strontiofluorite (SrF₂) (at 6 gigapascals) was studied in HSE06, where its computed band gap equals 9.3 eV. Within PBE, tetragonal In₂AsP (P4̄m2) (uniaxially strained by +2% along [001]) is found to have a lowest optical phonon at the zone centre (negative if imaginary) of 58.86 cm⁻¹. tetragonal HgSiSb₂ (P4/mmm) was studied in PBEsol, where its energy of formation equals 0.2 eV per atom. orthorhombic CuAl₄ (Ccce) was studied in LDA, where its lowest optical phonon at the zone centre (negative if imaginary) equals 64.95 cm⁻¹. Within PBEsol, wurtzite MgO (P63mc) (remark: doubtful: it includes the strain energy of another functional's geometry) is found to have an energy relative to the rocksalt structure of 115.1 meV/atom. Within WC, monoclinic ScAl₃N₄ (Pm) (remark: doubtful: it includes the strain energy of another functional's geometry) is found to have an energy of formation of -1.5 eV per atom. Within PET-OMat-S (machine-learned potential), Nb2O5 (Pmm2) (-0.8% biaxial strain in the (010) plane) is found to have an energy relative to the unstrained cell of 2.114 meV/atom and a mean in-plane stress, positive in tension of -3.349 GPa. Within PBEsol, rhombohedral AgAsS₂ (R3̄) is found to have a volume of 20 Å³ per atom. When it is measured, the volume is 21.44 Å³/atom (diffraction). Within r2SCAN, monoclinic Sn₂Si₃Ge₅ (Cm) (+2.4% (100) biaxial strain) (remark: doubtful: the gap is so narrow that the bands may be crossed or inverted) is found to have a computed band gap of 0.1 eV. Within LAK, monoclinic GeSiCSn (Pm) is found to have a density of states within about 0.2 eV of the Fermi level of 0.274 states/eV per atom. 15R-SiC (R3m) (+2.4% (0001) biaxial strain) was studied in PET-OMAD-S+D3(BJ) (machine-learned potential), where its volume equals 11 Å³ per atom. When unstrained SiC (P3m1) is measured, the volume is 10.35 Å³/atom (diffraction). rhombohedral Ta₃NbCo₈ (R3m) (+3% (0001) biaxial strain) was studied in PBE, where its strain normal to the (0001) plane equals -2.039 %. Within PBE, trigonal In₃Ga₂Al₃N₈ (P3m1) (ε = +2.4% along [112̄0], all other strain components zero) is found to have a mean distance to the nearest neighbour of 1.985 Å, a shortest distance from Al to its first shell of neighbours of 1.889 Å and a longest distance from Al to its first shell of neighbours of 2.018 Å. cubic Ca₃GeO (Pm3̄m) (using the Ca₃PbO cell parameters) was studied in revPBE+D3(BJ) (remark: without LO-TO splitting), where its top optical phonon equals 297 cm⁻¹. monoclinic VWSi₄ (C2/m) was studied in PET-MAD-S 1.6 (machine-learned potential), where its volume equals 13 Å³ per atom. hexagonal Sc₂WN₂O₂ (P6̄m2) was studied in LDA, where its computed band gap equals 0.0 eV. trigonal InAlAsBi (P3m1) was studied in optB88-vdW (remark: without LO-TO splitting), where its top optical phonon equals 326 cm⁻¹. Within PBEsol, a sheet of WMoSSe₃ is found to have an energy of formation of -0.7 eV per atom. rhombohedral Sc₂O₃ (R3̄c) (uniaxially strained by -1% along [0001]) was studied in rigid-ion Morse (force field), where its volume equals 12 Å³ per atom. In the lab, unstrained Sc2O3 (Ia-3) shows a volume of 11.92 Å³/atom (diffraction). Within SevenNet-0 (machine-learned potential), tetragonal HfNbRu₂Mo₄ (P4/mmm) is found to have an elastic constant C44 of 38.17 GPa, a Poisson's ratio (Hill average) of 0.455, a longitudinal speed of sound in a polycrystal of 4.867 km/s, a transverse speed of sound in a polycrystal of 1.404 km/s and an elastic Debye temperature of 188.1 K. Within PBE0@PBE, orthorhombic HfSn₂GeO₈ (Pmmm) (+0.8% (100) biaxial strain) is found to have a computed band gap of 3.7 eV. orthorhombic ZrWSi₂ (Pmmm) was studied in PET-OMat-S (machine-learned potential), where its volume equals 16 Å³ per atom. Within LDA, PbSnO2 (R3m) (+1.5% biaxial strain in the (0001) plane) is found to have an energy relative to the unstrained cell of 2.944 meV/atom and a mean in-plane stress, positive in tension of 1.726 GPa. FeCo2Ni3 (P4mm) was studied in vdW-DF (remark: doubtful: it includes the strain energy of another functional's geometry), where its energy of formation equals 0.0 eV per atom. monoclinic InTaAs₂I₂ (Pm) (at 1 gigapascals) was studied in LDA, where its volume equals 25 Å³ per atom. monoclinic Hf₂Ti₂S₇Se (Cm) was studied in PBEsol, where its energy of formation equals -1.4 eV per atom. NbNBr (Pmn21) (+1% uniaxial strain along [100]) was studied in r²SCAN+D3(BJ), where its density of states within about 0.2 eV of the Fermi level equals 0.426 states/eV per atom, its energy relative to the unstrained cell equals 1.055 meV/atom and its uniaxial stress, positive in tension equals 1.475 GPa. orthorhombic NbTa₃Si₄ (Pmm2) was studied in PBEsol, where its density equals 9.933 g/cm³, its mean distance to the nearest neighbour equals 2.648 Å, its lattice constant a equals 3.216 Å, its lattice constant b equals 7.974 Å, its lattice constant c equals 4.876 Å and its mean distance from the Nb site to its 10 nearest neighbours equals 2.759 Å. Within PBE, spinel CdCr₂Se₄ (uniaxially strained by -1% along [111]) is found to have a lattice constant a of 10.85 Å, a density of 5.534 g/cm³, a mean distance to the nearest neighbour of 2.566 Å, a shortest distance from Se to its first shell of neighbours of 2.552 Å, a longest distance from Se to its first shell of neighbours of 2.645 Å and a mean transverse strain of 0.292 %. Experimentally, unstrained CdCr2Se4 (spinel, Fd-3m) has a = 10.721 Å and a density of 5.68 g/cm³. LiNi2FeO4 (P-421m) was studied in r2SCAN, where its largest spin moment on one atom equals 2.760 μB. SnCdGe2N4 (Cm) was studied in PBEsol (remark: doubtful: the gap is so narrow that the bands may be inverted), where its mean electron mass equals 0.43 electron masses. Within r²SCAN+rVV10, gamma-Y₂Si₂O₇ (P2₁/c) is found to have a transverse speed of sound in a polycrystal of 4.008 km/s and an elastic Debye temperature of 570.1 K.